DFT-HSE06 gives BaRh2Zn3 in P6/mmm (remark: without LO-TO splitting) a highest zone-center phonon frequency of 223 cm-1.
DFT-PBEsol gives tetragonal AgGaSe2 in P42/m (remark: without LO-TO splitting) a highest zone-center phonon frequency of 279 cm-1. When AgGaSe2 (I-42d) is measured, the highest zone-centre phonon is 252.1 cm⁻¹ (polarised infrared spectroscopy).
PET-MAD-S 1.6 (machine-learned potential) gives rhombohedral InSiP in R3m (remark: without LO-TO splitting) a highest zone-center phonon frequency of 465 cm-1.
DFT-PBEsol predicts that Cd2SnO4 in Pbam (+0.75% uniaxial strain along [001]) (remark: without LO-TO splitting) has a highest zone-center phonon frequency of 585 cm-1.
rigid-ion Morse (force field) gives rhombohedral Ba3NiO4 in R-3c (-2.4% uniaxial strain along [11-20]) (remark: without LO-TO splitting) a highest zone-center phonon frequency of 658 cm-1.
DFT-HSE06 gives trigonal ZrTiMo in P3m1 (remark: without LO-TO splitting) a highest zone-center phonon frequency of 224 cm-1.
DFT-PBEsol gives α-Co in P63/mmc (-1% uniaxial strain along [1-100]) (remark: without LO-TO splitting) a highest zone-center phonon frequency of 266 cm-1.
DFT-r2SCAN predicts that tetragonal Co8Sn in I4/mmm (remark: without LO-TO splitting) has a highest zone-center phonon frequency of 286 cm-1.
HSEsol predicts that rhombohedral Sr2PtZn in R3m (remark: without LO-TO splitting) has a highest zone-center phonon frequency of 192 cm-1.
DFT-HSE06 predicts that orthorhombic Zr4CN in Cmmm (+2% biaxial strain in the (010) plane) (remark: without LO-TO splitting) has a highest zone-center phonon frequency of 603 cm-1.
rVV10 gives triclinic ordered HfS0.5Se1.5 in P-1 (on the lattice of Ti2SSe3) (remark: without LO-TO splitting) a highest zone-center phonon frequency of 315 cm-1.
DFT-r2SCAN gives tetragonal Cs2AuI in P4/mmm (remark: without LO-TO splitting) a highest zone-center phonon frequency of 71 cm-1.
PET-OMat-S (machine-learned potential) gives hexagonal SrIr3Ga2 in P6/mmm (remark: without LO-TO splitting) a highest zone-center phonon frequency of 261 cm-1.
DFT-r2SCAN gives monoclinic Li2HgSiS3Te in Cm (remark: without LO-TO splitting) a highest zone-center phonon frequency of 515 cm-1.
DFT-PBEsol gives VMo in Fd-3m (remark: without LO-TO splitting) a highest zone-center phonon frequency of 301 cm-1.
DFT (LDA) gives trigonal Cu2ZrP2 in P-3m1 (remark: without LO-TO splitting) a highest zone-center phonon frequency of 362 cm-1.
DFT-PBEsol gives L10 CoPt in P4/mmm (+1.2% uniaxial strain along [110]) (remark: without LO-TO splitting) a highest zone-center phonon frequency of 223 cm-1.
PET-MAD-S 1.6 (machine-learned potential) predicts that cubic ordered Sr0.5Ca0.5Cd in Fm-3m (remark: without LO-TO splitting) has a highest zone-center phonon frequency of 148 cm-1.
DFT-HSE06 predicts that tetragonal ordered AuMg0.5Zn0.5 in P4/mmm (on the lattice of Au2AgZn) (remark: without LO-TO splitting) has a highest zone-center phonon frequency of 229 cm-1.
PET-OMat-S (machine-learned potential) gives cubic FeNbF6 in Fm-3m (remark: without LO-TO splitting) a highest zone-center phonon frequency of 623 cm-1.
MACE-MPA-0 (machine-learned potential) predicts that tetragonal VNi2Zn in P4/mmm (remark: without LO-TO splitting) has a highest zone-center phonon frequency of 234 cm-1.
DFT-PBEsol predicts that tetragonal Ga2Se2Te in I41md (-3% biaxial strain in the (110) plane) (remark: without LO-TO splitting) has a highest zone-center phonon frequency of 294 cm-1.
DFT-PBEsol predicts that hexagonal CaHgO2 in P63/mmc (remark: without LO-TO splitting) has a highest zone-center phonon frequency of 728 cm-1.
DFT-HSE06 predicts that trigonal Lu2O2Te in P-3m1 (-0.5% biaxial strain in the (10-10) plane) (remark: without LO-TO splitting) has a highest zone-center phonon frequency of 482 cm-1.